Calculated properties

Q: What does LDA give for h-ditungsten trinitride?
A: The density of states within about 0.2 eV of the Fermi level is 0.425 states/eV per atom.

Q: What does HSE06 give for Au$_{4}$Ti [I4/m, tetragonal] (+1.5% uniaxial strain along [110])?
A: The density of states within about 0.2 eV of the Fermi level is 0.304 states/eV per atom, the energy relative to the unstrained cell is 0.885 meV/atom and the uniaxial stress, positive in tension is 1.149 GPa.

Task: estimate the rMS-RPBEl result for GaZnLa [P6$_{3}$mc, hexagonal].
Answer: density of states within about 0.2 eV of the Fermi level 0.163 states/eV per atom

Q: What does PBEsol give for Al$_{3}$Te$_{2}$Se$_{2}$ [C2/m, monoclinic]?
A: The density of states within about 0.2 eV of the Fermi level is 0.218 states/eV per atom, the shear modulus (Hill average) is 30.49 GPa, the Young's modulus (Hill average) is 76.70 GPa, the Poisson's ratio (Hill average) is 0.258, the longitudinal speed of sound in a polycrystal is 4.277 km/s and the transverse speed of sound in a polycrystal is 2.443 km/s.

Q: What does N12 give for Cu$_{3}$Ag$_{5}$ [P2/m, monoclinic]?
A: The density of states within about 0.2 eV of the Fermi level is 0.300 states/eV per atom.

Q: What does SCAN give for Sn$_{2}$Ir$_{2}$La [I4/mmm, tetragonal]?
A: The density of states within about 0.2 eV of the Fermi level is 0.352 states/eV per atom.

Task: estimate the r2SCAN result for NiTi$_{7}$ [I4/mmm, tetragonal].
Answer: density of states within about 0.2 eV of the Fermi level 1.411 states/eV per atom

Task: estimate the LDA result for MoCr$_{3}$Nb$_{2}$ [R$\bar{3}$m, rhombohedral].
Answer: density of states within about 0.2 eV of the Fermi level 1.250 states/eV per atom

Task: estimate the rev-vdW-DF2 result for MoReS4 [P-6m2].
Answer: density of states within about 0.2 eV of the Fermi level 0.591 states/eV per atom, spin polarisation near the Fermi level 8.79 % and largest spin moment on one atom 0.236 μB

Q: What does r2SCAN+rVV10 give for Ni$_{2}$TiSi$_{6}$ [P$\bar{3}$m1, trigonal] (-3% biaxial strain in the (0001) plane, other dimensions held)?
A: The density of states within about 0.2 eV of the Fermi level is 0.322 states/eV per atom.

Q: What does vdW-DF2 give for BiZn [Pmma, orthorhombic]?
A: The density of states within about 0.2 eV of the Fermi level is 0.464 states/eV per atom.

Q: What does WC give for MoPd4 [I4/m] (+1% biaxial strain in the (001) plane)?
A: The density of states within about 0.2 eV of the Fermi level is 0.827 states/eV per atom.

Q: What does LAK give for YPd5Al2 [I4/mmm] (at 5 GPa)?
A: The density of states within about 0.2 eV of the Fermi level is 0.252 states/eV per atom.

Task: estimate the AM05 result for Sn$_{3}$Sb [I$\bar{4}$2d, tetragonal].
Answer: density of states within about 0.2 eV of the Fermi level 0.475 states/eV per atom

Q: What does optB88-vdW give for HfZrTaTe6 [Cm]?
A: The density of states within about 0.2 eV of the Fermi level is 0.474 states/eV per atom.

Task: estimate the PBEsol result for rock-salt tantalum monocarbide [Fm$\bar{3}$m, cubic] (+1.6% uniaxial strain along [110]).
Answer: density of states within about 0.2 eV of the Fermi level 0.308 states/eV per atom, mean Fermi velocity 9.637 10⁵ m/s, energy relative to the unstrained cell 4.461 meV/atom and uniaxial stress, positive in tension 8.256 GPa

Q: What does PBEsol give for Ir4MgZnHf2 [I4/mmm] (on the lattice of Ir4MgZnAl2)?
A: The density of states within about 0.2 eV of the Fermi level is 0.171 states/eV per atom.

Q: What does HSE06 give for Cu$_{4}$AgIr$_{3}$ [Cm, monoclinic] (-0.5% biaxial strain in the (001) plane)?
A: The density of states within about 0.2 eV of the Fermi level is 0.720 states/eV per atom.

Task: estimate the LDA result for Ni2CuIn [Fm-3m].
Answer: density of states within about 0.2 eV of the Fermi level 0.573 states/eV per atom and mean Fermi velocity 5.270 10⁵ m/s

Q: What does LDA give for Ni$_{2}$Pb$_{3}$O$_{5}$ [Cmmm, orthorhombic]?
A: The density of states within about 0.2 eV of the Fermi level is 0.724 states/eV per atom and the largest spin moment on one atom is 0.004 μB.

Task: estimate the PBEsol+SOC result for V$_{2}$NdBaO$_{5}$ [P4/mmm, tetragonal] (remark: doubtful).
Answer: density of states within about 0.2 eV of the Fermi level 1.094 states/eV per atom

Task: estimate the mBEEF result for rhenium ditelluride (ReTe$_{2}$) [P$\bar{6}$m2, hexagonal].
Answer: density of states within about 0.2 eV of the Fermi level 0.699 states/eV per atom

Q: What does MS-PBEl give for A15 V3Au [Pm-3n] (+1.5% biaxial strain in the (111) plane, other dimensions held)?
A: The density of states within about 0.2 eV of the Fermi level is 1.592 states/eV per atom, the energy relative to the unstrained cell is 5.936 meV/atom and the mean in-plane stress, positive in tension is 5.549 GPa.

Measurements on unstrained Ni (Fm-3m) find an ordered moment of 0.6 μB (for Ni, reduced to saturation at 0 K).
Q: What does LDA give for nickel (Ni) [Fm$\bar{3}$m, cubic] (-0.75% uniaxial strain along [111])?
A: The density of states within about 0.2 eV of the Fermi level is 1.752 states/eV per atom, the mean Fermi velocity is 2.729 10⁵ m/s, the spin polarisation near the Fermi level is -78.89 % and the largest spin moment on one atom is 0.601 μB.